KFeS2 (potassium dithioferrate) in C2/c by GGA-PBEsol => largest local magnetic moment (spin contribution) 2.469 Bohr magnetons [experiment: ordered moment = 2.43 μB (for Fe, moment 13 deg from chain axis)]
CuNiRh2F12 in P-1 by GGA-PBE => largest local magnetic moment (spin contribution) 1.723 Bohr magnetons
Hf6Co16Si7 in Fm-3m by GGA-PBE => largest local magnetic moment (spin contribution) 0.000 Bohr magnetons
MgFeCr4O8 in Imm2, uniaxially strained by +1.5% along [100] by r²SCAN => largest local magnetic moment (spin contribution) 3.567 Bohr magnetons
CsVBr3 in P63/mmc, +3% (10-10) biaxial strain by GGA-PBE (remark: not the ground state) => largest local magnetic moment (spin contribution) 3.171 Bohr magnetons [experiment: unstrained CsVBr3 (P63/mmc): ordered moment = 1.87 μB (for V, at a low temperature, by neutron scattering)]
LaFe3O6 in P3m1 by r²SCAN (remark: not the ground state) => largest local magnetic moment (spin contribution) 4.145 Bohr magnetons
NdLaTe6, atomically thin sheet by GGA-PBEsol => largest local magnetic moment (spin contribution) 3.163 Bohr magnetons
GdPtGa in Pnma by PBE+U => largest local magnetic moment (spin contribution) 6.920 Bohr magnetons
FeCl3 (ferric chloride), atomically thin sheet by revTPSS => largest local magnetic moment (spin contribution) 3.847 Bohr magnetons
VSnS4, atomically thin sheet by HSE => largest local magnetic moment (spin contribution) 1.216 Bohr magnetons
CrOCl, sheet, +1.6% biaxial strain in its plane by r²SCAN => largest local magnetic moment (spin contribution) 2.751 Bohr magnetons
La3Ni3Bi4 in I-43d by GGA-PBE => largest local magnetic moment (spin contribution) 0.000 Bohr magnetons